Within r2SCAN meta-GGA, K2In2SnO6 [C2/m] is found to have a formation energy of -1.86 eV/atom.
Within r2SCAN+D4, Y2Cu2Se [R-3m] is found to have a formation energy of -0.94 eV/atom.
When CaCrO4 (I41/amd) is measured, the formation enthalpy is -1379 kJ/mol (tetragonal). CaCrO4 [I41/amd] was studied in HSE06 hybrid DFT, where its formation energy equals -2.19 eV/atom.
Within r2SCAN meta-GGA, Ni3Sn7 [Im-3m] is found to have a formation energy of 0.04 eV/atom.
Sr₂CuGeSi₂ [Fmmm] was studied in r2SCAN meta-GGA, where its formation energy equals -0.57 eV/atom.
As measured, PtTe2 (P-3m1) has a formation enthalpy of -14 kcal/mol (298 K). Within vdW-DF-cx, 1T-PtTe₂ is found to have a formation energy of -0.38 eV/atom.
Within r2SCAN meta-GGA, YMoB₃ [P2₁/m] is found to have a formation energy of -0.65 eV/atom.
Within r2SCAN meta-GGA, FeCoB [Fmmm] is found to have a formation energy of -0.21 eV/atom.
CuRhSnS4 [P4122] was studied in r2SCAN meta-GGA, where its formation energy equals -0.61 eV/atom.
Li4Ni3Ti3Nb2O16 [Cm] was studied in r2SCAN+U, where its formation energy equals -2.60 eV/atom.
In the lab, Pd2In3 (P-3m1) shows a formation enthalpy of -276.2 kJ/mol (powder, 320 K, liquid-tin solution calorimetry). Within r2SCAN meta-GGA, Pd₂In₃ [P-3m1] is found to have a formation energy of -0.56 eV/atom.
InGa₂Sb₃ [Cc] was studied in r2SCAN meta-GGA, where its formation energy equals -0.23 eV/atom.
Experiment gives AlAsO4 (P3121) a formation enthalpy of -1431.1 kJ/mol (298.15 K). Within r2SCAN meta-GGA, AlAsO4 [I-4] is found to have a formation energy of -2.16 eV/atom.
ZnGaPS [R3m] was studied in optB86b-vdW, where its formation energy equals -0.61 eV/atom.
Within r2SCAN meta-GGA, BaPd₂As₂ [P4/mmm] is found to have a formation energy of -0.85 eV/atom.
Ga₂GeSe [I-42d] was studied in HSEsol, where its formation energy equals -0.34 eV/atom.